Simulation summary

Within DFT (PBEsol), BaTiO3 in Amm2 (-2% biaxial strain in the (100) plane) is found to have a cell parameter a of 4.015 Å, a lattice parameter b of 5.570 Å, a cell length c of 5.593 Å, a density ρ of 6.192 g/cm³, an average nearest-neighbor distance ⟨dNN⟩ of 2.090 Å and a shortest O–neighbor distance in the first coordination shell of 1.895 Å. As measured, BaTiO3 (Amm2) has a = 3.99, b = 5.669, c = 5.682 Å (diffraction, on the paper's own axes). As measured, unstrained BaTiO3 (phase not stated) has a density of 6.02 g/cm³ (with 0.45 wt% Fe2O3).
Within AM05, spinel LiTi2O4 (+1.5% biaxial strain parallel to (001)) is found to have a density of electronic states g(E) within roughly 0.4 eV on either side of the Fermi level of 0.334 states/eV per atom.
hexagonal chromium(II) telluride was studied in r2SCAN meta-GGA (remark: not the ground state), where its density of electronic states g(E) within roughly 0.2 eV on either side of the Fermi level equals 1.171 states/eV per atom, its Fermi velocity averaged over the Fermi surface equals 3.044 10⁵ m/s and its largest on-site spin moment equals 3.651 μB. In experiments on CrTe (P63/mmc), the ordered moment is 2.45 μB (NiAs type, for Cr).
Within MACE-MPA-0 (machine-learned potential), LaCoInGa in Cmmm is found to have a volume per atom of 22.0 Å3/atom.
Within PET-OMat-S (machine-learned potential), Cr2WHfN4 in P3m1, #156 is found to have a heat of formation of -0.66 eV/atom.
H12CuSnN2O6 in P-1, #2 (-1.5% biaxial strain parallel to (100)) was studied in PBEsol+D3, where its directionally averaged hole effective mass (harmonic mean) equals 2.562 m0 and its largest on-site spin moment equals 0.581 μB.
An ultrathin sheet of TaNbS2Se2 was studied in r2SCAN meta-GGA, where its density of electronic states g(E) within roughly 0.2 eV on either side of the Fermi level equals 0.633 states/eV per atom.
Within DFT (PBEsol), YAl2Si2 in P-3m1, #164 is found to have a cell parameter a of 4.176 Å, a cell length c of 6.494 Å, a density ρ of 3.369 g/cm³, an average nearest-neighbor distance ⟨dNN⟩ of 2.581 Å, a shortest Al–neighbor distance in the first coordination shell of 2.493 Å and a longest Al–X distance (X = first-shell neighbor) of 2.518 Å. As measured, YAl2Si2 (P-3m1) has a = 4.195, c = 6.581 Å (powder, X-ray diffraction).
SnGe2O6 in C222, #21 was studied in AM05, where its volume per atom equals 18.3 Å3/atom.
double perovskite LiSr2ReO6 in Fm-3m, #225 was studied in r2SCAN+SOC, where its effective mass of electrons equals 1.02 m0.
Within r2SCAN meta-GGA, Hg4Te3Se in P-43m, #215 (+1.6% strain applied along the [110] axis) is found to have a theoretical electronic band gap of 0.00 eV.
Within PET-OMAD-S (machine-learned potential), Sc2Y2AlN5 in R3m, #160 (+0.75% biaxial strain parallel to (0001)) is found to have a total energy per atom referenced to zero strain of 1.726 meV atom⁻¹ and a mean in-plane normal stress in the tension-positive convention of 3.099 GPa.
Within HSE06@PBE, Rb4ZrSe4 in P-43m, #215 (+2% equibiaxial strain in (110), other strain components zero) is found to have a theoretical lowest direct bandgap of 3.478 eV.
Ga4As3P in P-43m, #215 was studied in GFN1-xTB (tight binding) (remark: without LO-TO splitting), where its highest phonon wavenumber at q = 0 (without LO–TO splitting) equals 289 cm-1.
Within DFT (PBE), Mo3SiC4 in P-43m, #215 is found to have a volume per atom of 12.5 Å3/atom.
RuIr2NbO8 in Cmm2, #35 (-1.6% strain applied along the [001] axis) was studied in vdW-DF-cx, where its theoretical electronic band gap equals 0.00 eV.
Within PW91+SOC, TiPt in R-3m, #166 is found to have a density of electronic states g(E) within roughly 0.2 eV on either side of the Fermi level of 1.357 states/eV per atom and a Fermi velocity averaged over the Fermi surface of 3.135 10⁵ m/s.
Within DFT (PBEsol), rock salt caesium bromide is found to have an average electronic part of the relative permittivity of 2.659, a polarization-averaged long-wavelength refractive index of 1.631 and a Δn (ne − no) of 0.000. In the lab, CsBr (Pm-3m) shows an electronic permittivity of 2.78 (square of refractive index) and a refractive index of 1.709 (at 500 nm, 300 K).
MoSeTe in P-6m2 (+2% biaxial strain in the (0001) plane, other dimensions held) was studied in HSE06@PBE, where its theoretical electronic band gap equals 0.85 eV.
Within DFT-LDA, Cs2PdF6 in Fm-3m, #225 is found to have a theoretical lowest direct bandgap of 2.389 eV.
Within HSE06 hybrid DFT, Sc2ReO5 in P4/n, #85 is found to have a theoretical electronic band gap of 1.45 eV.
ZrHfGe2 in Pmmn, #59 was studied in PET-MAD-S 1.6 (machine-learned potential), where its frequency of the highest optical mode at Γ in the computed cell equals 240.7 cm-1.
BaSrHf2O6 in P4/mmm (P4/mmm order with 67% unlike pairs) was studied in DFT-LDA, where its theoretical electronic band gap equals 3.59 eV.
Fe2Ni3 in I4/mmm, #139 was studied in r2SCAN meta-GGA, where its density of electronic states g(E) within roughly 0.2 eV on either side of the Fermi level equals 0.627 states/eV per atom, its spin polarization near EF equals -57.71 % and its largest on-site spin moment equals 2.930 μB.
Within r2SCAN meta-GGA, HfZr3S8 in C2/m is found to have a density ρ of 4.821 g/cm³, an average nearest-neighbor distance ⟨dNN⟩ of 2.607 Å, a cell parameter a of 14.99 Å, a lattice parameter b of 4.353 Å, a cell length c of 7.585 Å and a conventional unit cell angle β of 99.55 degrees.
NaAlH4 in I41/a was studied in PBE+D3(BJ), where its theoretical electronic band gap equals 4.91 eV.
Within DFT (PBEsol), rock-salt SrSe in Fm-3m (+1.2% uniaxial strain along [001]) is found to have a directionally averaged hole effective mass (harmonic mean) of 0.404 m0, a total energy per atom referenced to zero strain of 1.252 meV atom⁻¹ and a uniaxial stress σ (positive in tension) of 1.147 GPa.
ZrNbTi2O8 in C222, #21 was studied in DFT (PBE), where its heat of formation equals -3.02 eV/atom.
GeSi5N8 in I-4 (+1.6% biaxial strain in the (001) plane) was studied in DFT-LDA, where its effective mass of electrons equals 0.63 m0.
Within DFT (PBEsol), Li4CoCuIn2 in R3m is found to have a density of electronic states g(E) within roughly 0.2 eV on either side of the Fermi level of 0.529 states/eV per atom, a spin polarization near EF of -15.88 % and a largest on-site spin moment of 0.302 μB.
Ag2GaAlO4 in C2/m, #12 was studied in RPBE, where its theoretical lowest direct bandgap equals 1.048 eV.
Ba3In2O3Se3 in Imm2 (on the lattice of Ba3In2O3S3) was studied in PBEsol0, where its theoretical electronic band gap equals 1.97 eV.